First-principles data

In2GaP3 [I-4m2, No. 119] by RPBE -> calculated minimum direct band gap 1.016 eV
ordered AlP0.4As0.4Sb0.2 [I-4m2, No. 119] by GFN1-xTB (tight binding) -> C11 118.7 GPa, C12 34.01 GPa, C13 55.82 GPa, C33 94.07 GPa, C44 -62.52 GPa
ScIn2AlO6 [R3, No. 146] by DFT (PBEsol) -> ΔH_f -2.48 eV per atom
NbWMo [Fmm2, No. 42], biaxially strained by +1.2% in the (001) plane by DFT (PBEsol) -> volume per atom 16.3 Å³ per atom
VMoH [Cm, No. 8] by DFT-LDA -> DOS near E_F (about ±0.2 eV) 0.394 states/eV per atom, Fermi velocity averaged over the Fermi surface 5.524 10⁵ m/s
Cs2V2OF10 [P2/c, No. 13] by r2SCAN meta-GGA -> maximum spin magnetic moment on a single atom 0.000 μ_B
ordered CsPbCl1.5Br1.5 [P-4m2, No. 115] by HSE06@PBE -> calculated minimum direct band gap 2.617 eV; vs experimental value: CsPbCl1.5Br1.5 (alloy, Pnma): band gap = 2.6 eV (diffuse reflectance)
Pb2FeNbO6 [P4/mmm, No. 123], -0.8% [001] uniaxial strain by PET-OMat-S (machine-learned potential) -> volume per atom 13.3 Å³ per atom